Simulation summary

## c-TiS₂, Zn_{Ti}, 1/16 substitution
DFT-PBEsol results
unit-cell edge length a: 9.639 Å
mean dopant–neighbour distance over the 6 closest atoms: 2.483 Å
relative change in volume per atom: 0.666 %

## IrSn2 (space group Fm-3m), Bi substituting for Sn, 1 in 16
DFT-r2SCAN results
unit-cell edge length a: 6.391 Å
mean dopant–neighbour distance over the 4 closest atoms: 2.823 Å
relative change in volume per atom: 1.406 %

## ScLaSe₂, slab cut parallel to the (11-20) plane, ~12 Å thick, indexed on the ordered crystal's axes
DFT-PBEsol results
unit-cell edge length a: 6.887 Å
lattice parameter b: 7.151 Å
average nearest-neighbor distance: 2.729 Å
separation of the outermost nuclei along the surface normal: 10.19 Å

## 2H-BaNiO3 (space group P63/mmc), Mo substituting for Ni, 12.5% Mo
DFT-HSE06 results
unit-cell edge length a: 5.687 Å
length of lattice vector c: 4.848 Å
mean dopant–neighbour distance over the 6 closest atoms: 1.906 Å
relative change in volume per atom: 3.081 %

## tetragonal HfSrO₃
DFT-r2SCAN results
unit-cell edge length a: 5.733 Å
length of lattice vector c: 8.267 Å

## Ta₃B₄ (space group #71), Sn_{Ta} (7-fold site), 1/15 substitution
DFT-r2SCAN results
unit-cell edge length a: 3.114 Å
lattice parameter b: 3.319 Å
length of lattice vector c: 14.09 Å
mean dopant–neighbour distance over the 7 closest atoms: 2.517 Å
relative change in volume per atom: 0.979 %

## Ba₃SeF₃ (space group #148), Sb_{Se}, 1/4 substitution
DFT-r2SCAN results
unit-cell edge length a: 7.787 Å
length of lattice vector c: 22.82 Å
mean dopant–neighbour distance over the 6 closest atoms: 3.344 Å
relative change in volume per atom: 2.349 %

## RhLiF₆ (space group #148), Ir_{Rh}, 1/4 substitution
DFT-r2SCAN results
unit-cell edge length a: 4.915 Å
length of lattice vector c: 13.49 Å
mean dopant–neighbour distance over the 6 closest atoms: 1.883 Å
relative change in volume per atom: 1.008 %

## A15 InNb₃, Ti_{In}, 1/8 substitution
DFT-r2SCAN results
unit-cell edge length a: 5.297 Å
mean dopant–neighbour distance over the 12 closest atoms: 2.919 Å
relative change in volume per atom: -0.540 %

## AlGa₂InP₄ (space group #6), Zn_{In}, 1/4 substitution
DFT-r2SCAN results
unit-cell edge length a: 6.799 Å
lattice parameter b: 3.898 Å
length of lattice vector c: 6.815 Å
mean dopant–neighbour distance over the 4 closest atoms: 2.347 Å
relative change in volume per atom: -1.782 %

## Ru2PtGa3 (space group P4/mmm), Mn substituting for Ru, 1 in 8
DFT-r2SCAN results
unit-cell edge length a: 3.061 Å
length of lattice vector c: 8.925 Å
mean dopant–neighbour distance over the 8 closest atoms: 2.669 Å
relative change in volume per atom: 0.693 %

## SnTi₃ (space group #221), Ta_{Sn}, 1/8 substitution
DFT-r2SCAN results
unit-cell edge length a: 4.150 Å
mean dopant–neighbour distance over the 12 closest atoms: 2.866 Å
relative change in volume per atom: -0.304 %

## Ti2NbMoSe8 (space group P1), Bi substituting for Se (site 1 of 4), 1 in 32
rVV10 results
unit-cell edge length a: 3.467 Å
lattice parameter b: 6.017 Å
length of lattice vector c: 13.50 Å
mean dopant–neighbour distance over the 3 closest atoms: 3.242 Å
relative change in volume per atom: 0.944 %

## Ni₂HfMg (space group #123)
DFT-r2SCAN results
unit-cell edge length a: 4.397 Å
length of lattice vector c: 3.041 Å
density ρ: 9.043 g cm⁻³
average nearest-neighbor distance: 2.673 Å
average distance d_avg from Hf to the 14 nearest atoms: 2.850 Å

## MoTiGe₄ (space group #12)
DFT-r2SCAN results
unit-cell edge length a: 8.993 Å
lattice parameter b: 3.309 Å
length of lattice vector c: 6.721 Å

## Zn₂La₄O (space group #139)
DFT-r2SCAN results
unit-cell edge length a: 5.058 Å
length of lattice vector c: 14.75 Å
density ρ: 6.182 g cm⁻³
average nearest-neighbor distance: 2.687 Å
minimum nearest-neighbour distance: 2.529 Å

## ZnCdO₂ (space group #156), In_{Cd} (site 2 of 3), x_In = 11.1%
DFT-r2SCAN results
unit-cell edge length a: 3.394 Å
length of lattice vector c: 16.89 Å
mean dopant–neighbour distance over the 4 closest atoms: 2.065 Å
relative change in volume per atom: -0.188 %

## Cr₂MnGeS₆ (space group #146), P_{S} (site 2 of 2), 1/18 substitution
DFT-PBEsol results
unit-cell edge length a: 5.962 Å
length of lattice vector c: 15.87 Å
mean dopant–neighbour distance over the 4 closest atoms: 2.337 Å
relative change in volume per atom: 0.540 %

## Ba₂SiSSe₃ (space group #11), P_{Se} (site 1 of 2), x_P = 8.33%
DFT-HSE06 results
unit-cell edge length a: 6.929 Å
lattice parameter b: 7.056 Å
length of lattice vector c: 9.127 Å
mean nearest-neighbor distance dNN of the dopant site: 2.232 Å
relative change in volume per atom: -0.992 %

## ZnPVO₅ (space group #15)
DFT-HSE06 results
unit-cell edge length a: 7.287 Å
lattice parameter b: 8.079 Å
length of lattice vector c: 7.085 Å

## NbInO₄ (space group #13), Te_{In}, 1/4 substitution
DFT-r2SCAN results
unit-cell edge length a: 4.936 Å
lattice parameter b: 5.732 Å
length of lattice vector c: 5.217 Å
mean dopant–neighbour distance over the 6 closest atoms: 2.169 Å
relative change in volume per atom: 1.621 %

## ordered inverse spinel TiZn₂O₄
DFT-r2SCAN results
unit-cell edge length a: 6.000 Å
length of lattice vector c: 8.380 Å
experimental value: a = 5.993, c = 8.427 Å (powder)

## Sn₂Pd₃Au₂ (space group #12)
DFT-r2SCAN results
unit-cell edge length a: 8.978 Å
lattice parameter b: 4.114 Å
length of lattice vector c: 6.728 Å

## antiperovskite SnBa₃O (space group #221), La_{Ba}, x_La = 8.33%
DFT-r2SCAN results
unit-cell edge length a: 5.433 Å
mean dopant–neighbour distance over the 2 closest atoms: 2.416 Å
relative change in volume per atom: -1.901 %